At the vdW-DF-cx level, monoclinic Na₂H₃CO₄F (space group P2₁/m) (under biaxial strain of -2% in the (010) plane) shows an electron effective mass of 0.61 mₑ.
At the PBE level, orthorhombic TaVS₅ (space group Pmm2) shows an E_f of -0.63 eV/atom.
According to LDA, monoclinic In₄ISe₂S (space group Cm) has a density of states within about 0.2 eV of the Fermi energy of 0.448 states/eV per atom.
At the PBE+D3(BJ) level, monoclinic InSe (space group C2/m) shows a cell length a of 11.85 Å, a b-axis lattice constant of 4.128 Å, a c-axis length of 4.504 Å, a ρ of 6.252 g cm⁻³, an average nearest-neighbor distance ⟨d_NN⟩ of 2.683 Å and a lattice angle β of the conventional cell of 110.8 degrees. Measurements on InSe (phase not stated) find a density of 5.55 g/cm³.
At the HSE06@PBE level, orthorhombic ordered GeZr₀.₅Hf₀.₅O₃ (space group Pmm2) shows a calculated E_gap of 2.42 eV.
According to PBEsol, InGa2As2Sb (space group P3m1) (+1.2% uniaxial strain along [1-100]) has an average transverse strain of -0.303 %.
According to HSE06, monoclinic ordered Sn₀.₅Si₀.₅O₂ (space group P2) (under biaxial strain of +0.8% in the (100) plane) has a calculated min. direct gap of 4.004 eV.
According to PBEsol, monoclinic FeC₂N₂S₂ (space group C2/m) has a maximum spin magnetic moment on a single atom of 3.334 μB. In the lab, it shows an ordered moment of 4.95 μB (for Fe, 10 K, neutron powder diffraction).
At the PBE0@PBE level, tetragonal NaGe (space group I4₁/acd) shows a calculated min. direct gap of 1.778 eV.
According to r²SCAN, BaSr2Zr3O9 (space group P-3m1) has a calculated E_gap of 3.81 eV.
According to PBE, rhombohedral PdAu (space group R3̄m) (+2.4% [11̄00] uniaxial strain) has a volume of 16.8 Å3/atom.
At the PBE+D3(BJ) level, Cd2SnZnO4 (space group Pm) (+2.4% biaxial strain in the (001) plane, other dimensions held) shows a calculated E_gap of 0.00 eV.
According to PBE, tetragonal ordered SrHf₀.₅Ti₀.₅O₃ (space group P4/mmm) (P4/mmm ordering, 67% unlike pairs) has an E − E(Fm3̄m ordering) of 8.904 meV/atom.
At the PBE level, β-Si₃N₄ (+2.4% [11̄00] uniaxial strain) shows a volume of 10.8 Å3/atom. In experiments on unstrained Si3N4 (P63/m), the volume is 10.40 Å³/atom (295 K, diffraction).
At the PBE+D3(BJ) level, ZnSnO3 (space group R32) shows an elastic stiffness c13 of 92.92 GPa, an elastic stiffness c33 of 225.9 GPa, an elastic stiffness c44 of 49.17 GPa, a Poisson's ratio (Voigt–Reuss–Hill average) of 0.342, a polycrystalline longitudinal elastic wave velocity v_l of 5.832 km/s and a v_t (polycrystal) of 2.855 km/s.
According to PET-OMAD-S (machine-learned potential), trigonal ordered In₀.₅Ga₀.₅P₀.₅Sb₀.₅ (space group P3m1) (under biaxial strain of -1.6% in the (0001) plane) has a strain energy per atom of 3.790 meV/atom and a mean in-plane stress σ_∥ (positive = tensile) of -1.417 GPa.
According to HSE06+D3(BJ), orthorhombic GaSb (space group Immm) has a calculated E_gap of 0.00 eV. In the lab, GaSb (F-43m) shows a band gap of 0.67 eV.
According to PBE, Nd3Mn8Sn4 (space group P63mc) has a cell length a of 9.237 Å and a c-axis length of 7.812 Å.
According to SevenNet-0 (machine-learned potential), rhombohedral CuSbS₂ (space group R3̄m) has an elastic stiffness c11 of 21.29 GPa, an elastic stiffness c12 of 131.8 GPa, an elastic stiffness c13 of 57.96 GPa, an elastic stiffness c33 of 98.40 GPa and an elastic stiffness c44 of -32.00 GPa.
According to MACE-MPA-0 (machine-learned potential), monoclinic ordered Ta₀.₅Nb₀.₅O₂ (space group P2₁/c) (remark: without LO-TO splitting) has an ω_max(Γ) of 638 cm-1.
At the PBE+U level, orthorhombic GdNi₃Si₂ (space group Imma) shows a calculated gap between occupied and unoccupied bands at the sampled k-points (may overestimate the band gap, reported as 0 below 0.1 eV) of 0.00 eV.
At the HSEsol level, σ-Ni₂P₂O₇ (space group P2₁/c) (under biaxial strain of -2% in the (001) plane) (remark: not the ground state) shows a calculated E_gap of 4.91 eV.
According to r²SCAN, hexagonal Nb₂MoN₃ (space group P6̄m2) (+1.5% [11̄00] uniaxial strain) has a cell length a of 2.981 Å, a c-axis length of 16.60 Å, a ρ of 8.504 g cm⁻³, an average nearest-neighbor distance ⟨d_NN⟩ of 2.182 Å, a minimum first-shell coordination distance d_min of Nb of 2.199 Å and a longest Nb bond length in the first coordination shell of 2.233 Å.
According to GLLB-SC, Cd4PTe2Br (space group Pmm2) (+0.8% uniaxial strain along [100]) has a hole effective mass (harmonic mean over directions) of 0.368 mₑ.